Computed values

SnMoS2Se2 in P-3m1 by HSEsol => calculated E_g 0.00 eV
AlB2-type zirconium diboride, -3% [1-100] uniaxial strain, lateral dimensions fixed by HSEsol => density of states N(E) averaged over approximately E_F ± 0.2 eV 0.078 states/eV per atom, strain energy E_s 18.89 meV per atom, applied uniaxial stress (σ > 0 for tension) -20.71 GPa
SrCaZnP2 in Cmc21 by HSE06 => calculated E_g 1.57 eV
ScHfCoNi in F-43m, shear strain of +2.25% between the [001] and [110] directions by MACE-MPA-0 (machine-learned potential) => strain energy E_s 1.225 meV per atom, τ_shear 1.108 GPa
ordered CdS0.5Te0.5 in Amm2 by rev-vdW-DF2 => density of states N(E) averaged over approximately E_F ± 0.2 eV 0.259 states/eV per atom, mean carrier speed at the Fermi energy 5.493 10⁵ m/s
NiCo4Ge2 in R-3m, +1.5% biaxial strain in (0001), no Poisson relaxation by HISS => density of states N(E) averaged over approximately E_F ± 0.2 eV 0.295 states/eV per atom, spin polarization near the Fermi level -19.50 %, largest single-site spin moment (m_max) 1.876 Bohr magnetons
double perovskite barium manganese tungstate in Fm-3m by LDA+U (remark: not the ground state; without LO-TO splitting) => highest phonon wavenumber at q = 0 (without LO–TO splitting) 835 cm⁻¹ [measured: highest zone-centre phonon = 810 cm⁻¹ (powder, Raman)]
In5GaP4Sb2 in Pmm2, (010) plane strained biaxially by +1.6% by HSE06 => calculated E_g^dir 0.301 eV
NbNi in P4/mmm, keeping the NbPd lattice by LDA => calculated E_g 0.00 eV
BaLaNO in R3m, -1.6% biaxial strain in the (0001) plane by r²SCAN => effective mass of electrons 0.61 m_0
LiIn5S4Se4 in P-42m, uniaxial strain ∥ [110]: -1% by r²SCAN => volume per atom 26.8 A^3/atom
Mn2CoAl in F-43m, (110) plane strained biaxially by -1.5% by HSE06 => calculated E_g 0.00 eV
alpha-SnSe in Pnma, -1.5% uniaxial strain along [001] by vdW-DF-C09 => calculated E_g 0.68 eV [measured: unstrained SnSe (Pnma): band gap = 0.9 eV (indirect)]
MgMnRu4Ga2 in P4/mmm, 5 GPa by PBEsol => volume per atom 13.1 A^3/atom
W2Si3C5 in Imm2, uniaxial strain ∥ [010]: -1.5% by r²SCAN => unit-cell parameter a 3.165 Å, cell parameter along the b axis 15.26 Å, c-axis lattice parameter 4.743 Å, density 7.425 g/cm^3, nearest-neighbor distance averaged over all atoms 1.921 Å, minimum first-shell distance around C 1.891 Å
MgHfZnCd in Pmmm by r²SCAN => unit-cell parameter a 3.585 Å, cell parameter along the b axis 4.526 Å, c-axis lattice parameter 4.687 Å, density 8.311 g/cm^3, nearest-neighbor distance averaged over all atoms 2.887 Å